Ce2In (P63/mmc): theory against experiment

Lattice constant a: experiment: 5.562 Å (powder) | calculated: DFT-PBEsol 5.373 Å
Lattice constant c: experiment: 6.911 Å (powder) | calculated: DFT-PBEsol 6.557 Å